{"formula": "lanthanum lutetium oxide", "sg": "P3m1", "case": "(0001)-plane biaxial strain: -1%", "xc": "PBEsol", "theoretical minimum direct band gap [eV]": 4.353, "measured": "LaLuO3 (Pnma): optical gap 5.6 eV (at an unstated temperature, on a single crystal)"}
{"formula": "monoclinic tungstic oxide", "sg": "P2_1/c", "case": "-2% uniaxial strain parallel to [010]", "xc": "PET-MAD-S 1.6 (machine-learned potential)", "mean atomic volume [Å3/atom]": 13.2, "measured": "unstrained WO3 (P21/c): volume 13.24 Å³/atom (diffraction)"}
{"formula": "ordered In0.5Ga0.5As", "sg": "P3m1", "xc": "PBE", "mean atomic volume [Å3/atom]": 26.7}
{"formula": "InGaSb2", "sg": "P3m1", "xc": "PBEsol", "frequency of the lowest Γ-point optical mode (negative values denote imaginary frequencies) [1/cm]": 31.18}